Calculated properties

PbCdTe2 [Pmn21] was studied in DFT-PBEsol (remark: doubtful), where its average electron effective mass equals 0.59 mₑ.
Within DFT-PBE, yttrium scandium gallium nitride (YSc₂GaN₄) [P4mm, tetragonal] is found to have an orientationally averaged effective hole mass (harmonic average) of 0.362 mₑ.
Al₃C₂F [P4̄m2, tetragonal] was studied in PET-OMat-S (machine-learned potential) (remark: without LO-TO splitting), where its maximum zone-center phonon frequency (no LO-TO splitting) equals 588 cm⁻¹.
Within AM05, Sn₂GeTe₃ [P3̄m1, trigonal] is found to have a volume per atom of 30.0 Å^3/atom.
ordered MoS₀.₂₅Se₁.₂₅Te₀.₅ [P3m1, trigonal] (P3m1 order with 4% unlike pairs) was studied in DFT-PBEsol (remark: doubtful: it includes the strain energy of another functional's geometry), where its relative energy taking the P3m1 atomic ordering with 12% unlike-species pairs as zero equals 1.169 meV/atom.
Within DFT-PBE, VHfTaC3 [P-3m1] (-1.6% uniaxial strain along [0001]) is found to have a density of states N(E) averaged over approximately EF ± 0.4 eV of 0.334 states/eV per atom, a strain energy of 4.072 meV/atom and an axial stress under uniaxial loading (tensile positive) of -7.246 GPa.
Within DFT (LDA), a 2D sheet of molybdenum selenide (MoSe₂) (+2.4% uniaxial strain in its plane, at right angles to a shortest lattice vector, other dimensions held) is found to have an E_vac − E_CBM of 3.95 eV.
Within DFT-PBEsol, Ti₈CN₃ [C222, orthorhombic] (+2% biaxial strain in the (001) plane) is found to have a density of states N(E) averaged over approximately EF ± 0.4 eV of 0.513 states/eV per atom, a strain energy of 8.884 meV/atom and an average in-plane normal stress (+ tensile, − compressive) of 5.710 GPa.
A 2D sheet of indium telluride (InTe) was studied in HSE06@PBE, where its E_vac − E_CBM equals 3.84 eV.
ordered NiGe₀.₅Si₀.₅ [Pmn2₁, orthorhombic] (+2% biaxial strain in the (001) plane, other dimensions held) was studied in DFT (LDA), where its density of states N(E) averaged over approximately EF ± 0.2 eV equals 0.291 states/eV per atom.
Within PBE+D3(BJ), CuI [P3m1] (+1% biaxial strain in the (0001) plane) is found to have a volume per atom of 26.1 Å^3/atom. When unstrained CuI (F-43m) is measured, the volume is 29.08 Å³/atom (diffraction).
Within DFT-PBE, Pb₅Ge₃O₈ [Cm, monoclinic] is found to have a theoretical lowest direct bandgap of 0.775 eV.
Within DFT-PBEsol, BeCd₃S₂Se₂ [P3m1, trigonal] (-0.5% biaxial strain in the (11-20) plane) is found to have a lattice constant a of 4.018 Å, a lattice parameter c of 13.39 Å, a density of 5.014 g cm⁻³, a ⟨dNN⟩ of 2.399 Å, a minimum first-shell coordination distance d_min of S of 2.069 Å and a maximum first-shell bond length around sulfur of 2.508 Å.
Within HSE06@PBE, Ruddlesden-Popper Sr₂ZrO₄ (at 12 GPa) is found to have a theoretical Eg of 5.21 eV.
A 2D sheet of MoSeTe (+1.5% uniaxial strain in its plane, at right angles to a shortest lattice vector, other dimensions held) was studied in DFT-PBEsol, where its theoretical lowest direct bandgap equals 1.216 eV.
Within DFT-PBEsol, NiAl4 [R-3m] is found to have a density of states N(E) averaged over approximately EF ± 0.2 eV of 0.386 states/eV per atom.
A sheet of GaS was studied in DFT-PBEsol, where its theoretical lowest direct bandgap equals 2.651 eV.
A sheet of TaInPCl was studied in HSE03 (remark: doubtful: the step to a band edge, which was taken from another method's bands, may not hold here), where its theoretical Eg equals 0.00 eV.
A 2D sheet of iron bromide (FeBr₂) (+4% biaxial strain in its plane) was studied in DFT (LDA), where its density of states N(E) averaged over approximately EF ± 0.2 eV equals 1.534 states/eV per atom, its spin polarisation in the vicinity of the Fermi level equals -100 % and its maximum site-projected spin moment equals 3.333 Bohr magnetons.
Within DFT-PBEsol, L12 PtNi₃ [Pm3̄m, cubic] (on the lattice of PtCu3) is found to have an incompressibility of 176 GPa.
ordered Cd₀.₅Hg₀.₅Se₀.₅Te₀.₅ [P3m1, trigonal] (-3% biaxial strain in the (0001) plane) was studied in DFT-PBE, where its strain energy equals 13.63 meV/atom and its average in-plane normal stress (+ tensile, − compressive) equals -2.165 GPa.
NaLaZr2O6 [P4/mmm] was studied in DFT-r2SCAN, where its theoretical lowest direct bandgap equals 3.882 eV.
Within MACE-MPA-0 (machine-learned potential), CaCdAsBr [P6̄m2, hexagonal] (on the lattice of CaCdAsCl) is found to have an arithmetic mean of the Voigt and Reuss shear moduli of 7.16 GPa, a Young's modulus E in the Hill approximation of 20.61 GPa, a stiffness matrix element C11 of 77.49 GPa, a stiffness matrix element C12 of 76.50 GPa, a stiffness matrix element C13 of 22.39 GPa and a stiffness matrix element C33 of 114.2 GPa.
strontium gold oxide (SrAu₂O₄) [I4₁/a, tetragonal] was studied in DFT-PBEsol (remark: doubtful), where its orientationally averaged effective hole mass (harmonic average) equals 3.593 mₑ.
Rh₂AuAg intermetallic [P2/m, monoclinic] was studied in DFT-PBEsol, where its density equals 14.07 g cm⁻³, its ⟨dNN⟩ equals 2.758 Å, its lattice constant a equals 4.792 Å, its lattice constant b equals 2.758 Å, its lattice parameter c equals 4.835 Å and its angle β between the conventional lattice vectors a and c equals 109.5 deg.
Within GFN1-xTB (tight binding), wurtzite InN [P6₃mc, hexagonal] (+1.5% uniaxial strain along [1-100]) is found to have a lowest optical phonon frequency at Γ (imaginary shown as negative) of 67.61 cm⁻¹.
Within DFT-PBEsol, B1 AlN (+1% uniaxial strain along [111]) is found to have a strain energy of 1.519 meV/atom and an axial stress under uniaxial loading (tensile positive) of 6.569 GPa.
gallium aluminum oxide (GaAlO₃) [R3̄, rhombohedral] (-1.5% biaxial strain in the (0001) plane) was studied in DFT-PBE, where its volume per atom equals 9.2 Å^3/atom.
lead strontium hafnium oxide (PbSrHf₂O₆) [Fm3̄m, cubic] was studied in SevenNet-0 (machine-learned potential), where its incompressibility equals 167 GPa.
zinc-blende SnC was studied in DFT-r2SCAN, where its volume per atom equals 16.2 Å^3/atom.
Pb₃SSe₂ [C2/m, monoclinic] (+1.2% biaxial strain in the (001) plane) was studied in DFT-r2SCAN (remark: doubtful), where its lattice constant a equals 7.571 Å and its relative change in the (001) interplanar spacing equals -1.220 %.
Within PET-OMat-S (machine-learned potential), Sc₃CoBC₃ [Cm, monoclinic] (-1.5% uniaxial strain along [100]) is found to have a volume per atom of 11.5 Å^3/atom.